When Li6Fe2O7 [P-1, #2] is calculated with HSE06 (remark: with a line 76% as strong at 199 cm⁻¹), the position of the strongest Raman peak (HSE06) is 728 cm-1.
We ran an optimally tuned hybrid (PBE-based) on AlSiCN [P3m1, #156] and found that its calculated band gap indirectness (E_dir − E_g) from the optimally tuned hybrid is 0.97 eV, its tuned percentage of short-range HF exchange is 26.2 % and its mean-square spread of the Wannier orbital chosen for optimal tuning is 1.81 Å².
When BaTe3O7 [P21/c, #14] is calculated with HSE06, the mean atomic volume is 17 Å³ per atom. As measured, BaTe3O7 (P21/c) has a volume of 16.41 Å³/atom (293 K, diffraction).
When CsPO2S [P-1, #2] is calculated with r²SCAN+rVV10, the mean atomic volume is 23 Å³ per atom. In the lab, CsPO2S (P21/c) shows a volume of 23.69 Å³/atom (diffraction).
We ran r2SCAN on the (110) surface of Cd2Sn2Sb3P [C2] and found that its surface energy per unit area is 0.5 J m-2.
When Ag2InAlO4 [P-3m1, #164] is calculated with r2SCAN, the formation energy is -1.6 eV/atom.
When Zr6Cu16Al7 [Fm-3m, #225] is calculated with r2SCAN, the net spin moment is 0.0 μ_B/atom.
When NaGaP [C2/m, #12] is calculated with G0W0@r²SCAN (with r²SCAN's spin-orbit coupling added), the calculated direct bandgap E_g,dir (G0W0 with SOC) is 1.59 eV and the calculated minimum direct gap minus fundamental gap from G0W0 with spin-orbit coupling is 0.30 eV.